Crystal & Symmetry & System & measured & Functional & Remark & Result \\
\hline
Se1 Ti1 & Pnma, orthorhombic & - & volume = 17.56 Å³/atom (diffraction) & SevenNet-0 (machine-learned potential) & - & volume 17.6 Å³ per atom \\
Cd1 O3 Zn2 & P3m1, trigonal & - & - & HSE06+D3(BJ) & - & theoretical smallest direct gap 1.524 eV \\
As2 Li2 Mg3 Se1 & P4/mmm, tetragonal & - & - & PET-OMAD-S (machine-learned potential) & - & energy of formation -0.71 eV per atom \\
C1 N2 Nb1 Ti2 & Amm2, orthorhombic & (100) biaxial strain, ε = -1% & - & r²SCAN & - & volume 10.0 Å³ per atom \\
Cl8 Hf3 Na2 & R3m, rhombohedral & (11$\bar{2}$0) biaxial strain, ε = +3% & - & r²SCAN & - & strain normal to the (11-20) plane -1.556 % \\
TiTaNb4N6 & P3m1 & - & - & PET-OMat-S (machine-learned potential) & - & elastic constant C44 157.0 GPa \\
hcp Rh & - & at a pressure of 1.5 GPa & - & r²SCAN & - & density of states within about 0.2 eV of the Fermi level 1.622 states/eV per atom; mean Fermi velocity 3.920 10⁵ m/s \\
Ge3 Mo2 Si5 V2 & Amm2, orthorhombic & fixed Nb$_{2}$Mo$_{2}$Ge$_{3}$Si$_{5}$ cell & - & LDA (VWN) & - & density of states within about 0.4 eV of the Fermi level 0.389 states/eV per atom \\
P1 Ti1 & Fm$\bar{3}$m, cubic & - & - & PET-OMAD-S (machine-learned potential) & - & volume 15.0 Å³ per atom \\
MnP-type PdGe & Pnma & -1% uniaxial strain along [100] & unstrained PdGe (Pnma): volume = 15.75 Å³/atom (diffraction) & PBE & - & volume 16.5 Å³ per atom \\
BaCaZr2O6 & Pmm2 & - & - & rigid-ion Morse (force field) & - & shear modulus (Hill average) 93.42 GPa; Young's modulus (Hill average) 236.9 GPa; Poisson's ratio (Hill average) 0.268; longitudinal speed of sound in a polycrystal 7.509 km/s; transverse speed of sound in a polycrystal 4.226 km/s; elastic Debye temperature 574.5 K \\
La1 O3 Ti1 & P3m1, trigonal & - & La1 O3 Ti1 (phase not stated): saturation moment per atom = 0.0014 μB (polycrystal, 4.2 K, weak ferromagnet, approximate value) & rSCAN & - & net moment 0.20 μB per atom \\
As4 Mo4 P1 W1 & Cm, monoclinic & (001) biaxial strain, ε = +0.8% & - & PBE & - & density of states within about 0.2 eV of the Fermi level 0.450 states/eV per atom \\
Au1 Cu1 Se4 V2 & P$\bar{6}$m2, hexagonal & at a pressure of 10 GPa & - & PBEsol & - & density of states within about 0.2 eV of the Fermi level 0.406 states/eV per atom \\
sulvanite Cu$_{3}$NbS$_{4}$ & P$\bar{4}$3m, cubic & ε_[001] = +2%, uniaxial & - & r²SCAN & - & energy relative to the unstrained cell 2.197 meV/atom; uniaxial stress, positive in tension 1.849 GPa \\
Mo1 P1 & P6$_{3}$/mmc, hexagonal & - & - & PBE & doubtful & density of states at the Fermi level 0.470 states/eV per atom \\